Computed values

| formula | space group | case | functional | remark | result | measured |
|---|---|---|---|---|---|---|
| S4 Se4 Ta1 W3 | P3m1, No. 156 | - | DFT-PBE | - | density of states within about 0.4 eV of the Fermi level 0.183 states/eV per atom | - |
| Ba2ZrTiO6 | P4mm | - | GW (G0W0 from PBE) | - | theoretical band gap 4.02 eV | Ba2ZrTiO6 (alloy, Pm-3m): band gap = 3.3 eV (diffuse reflectance) |
| Co1 Pt1 Ru1 Si6 | P-3m1, No. 164 | P-3m1-ordered, unlike-pair fraction 33% | revPBE | - | theoretical band gap 0.00 eV | - |
| Pb2TeS | R-3m | +2% uniaxial strain along [11-20], other dimensions held | mBJ | - | theoretical band gap 0.99 eV | - |
| Ga3Al4As7 | R3m | R3m order with 14% unlike pairs | DFT-HSE06 | - | theoretical band gap 1.63 eV | - |
| C1 N1 Zr2 | C2/m, No. 12 | [010] axis strained uniaxially by -0.8% | DFT (LDA) | - | longest distance from C to its first shell of neighbours 2.330 Å; mean transverse strain 0.184 % | - |
| Mo3 S6 Se2 W1 | Pmm2, No. 25 | - | PET-MAD-S 1.6+D3(BJ) (machine-learned potential) | - | shear modulus (Hill average) 40.18 GPa; Young's modulus (Hill average) 97.04 GPa; Poisson's ratio (Hill average) 0.207 | - |
| Bi1 Na2 Nb1 O6 | R-3, No. 148 | - | MACE-MPA-0 (machine-learned potential) | without LO-TO splitting | highest zone-center phonon frequency 761 cm⁻¹ | - |
| layered LiCoO2 | R-3m | -0.5% biaxial strain in the (11-20) plane | DFT-PBEsol | - | volume 7.8 Å³ per atom | unstrained LiCoO2 (R-3m): volume = 8.04 Å³/atom (298 K, diffraction) |
| CoCuAl2 | Cmme | +3% biaxial strain in the (001) plane | DFT-PBE | - | density of states within about 0.2 eV of the Fermi level 0.139 states/eV per atom | - |
| MnP-type FeAs | Pnma | - | DFT-PBEsol | doubtful | density of states within about 0.2 eV of the Fermi level 0.341 states/eV per atom | - |
| H1 I1 Se2 Y2 | Pmm2, No. 25 | - | LDA (VWN) | doubtful: the gap is so narrow that the bands may be crossed or inverted | theoretical smallest direct gap 0.292 eV | - |
| Ba4CaO5 | I4/mmm | +0.8% biaxial strain in the (100) plane | DFT-PBE | - | volume 21.1 Å³ per atom | - |
| Cs2Te3 | Cmc21 | - | DFT-PBE | doubtful: it includes the strain energy of another functional's geometry | formation energy -0.74 eV per atom | - |
| Bi1 Ga1 Se8 Ta2 | P2, No. 3 | - | PBE+D3(BJ) | - | formation energy -0.51 eV per atom | - |
| Ge2 Hf2 I1 P1 | P4mm, No. 99 | using the Hf2Si2PI cell parameters | DFT-PBE | doubtful | density of states within about 0.2 eV of the Fermi level 0.184 states/eV per atom | - |